Experiment gives YVO4 (I41/amd) a = 7.119, c = 6.29 Å (X-ray powder diffraction).
Task: estimate the rev-vdW-DF2 result for YVO4 in I41/amd.
Answer: lattice parameter a 7.141 Å and unit cell dimension c 6.293 Å

Measurements on V2AlC (P63/mmc) find a shear modulus of 116 GPa (polycrystal, ultrasonic speeds of sound), a Young's modulus of 277 GPa (polycrystal, sound velocity) and a Poisson's ratio of 0.2 (211 MAX phase).
Task: estimate the B3LYP result for vanadium aluminum carbide MAX phase in P63/mmc, no. 194.
Answer: shear modulus of a randomly oriented polycrystal 133 GPa, E_iso 320 GPa, Poisson coefficient ν in the isotropic approximation 0.204, elastic stiffness constant C11 349 GPa, elastic stiffness constant C12 67.5 GPa and elastic stiffness constant C13 118 GPa

Q: What does HSE06+D3 give for CdEuGeS4 in Ama2, no. 40?
A: The heat of formation is -1.2 eV per atom.

Q: What does r²SCAN+D4 give for Ni12Yb2P7 in P-6, no. 174?
A: The magnetic moment per atom is 0.0 μB per atom.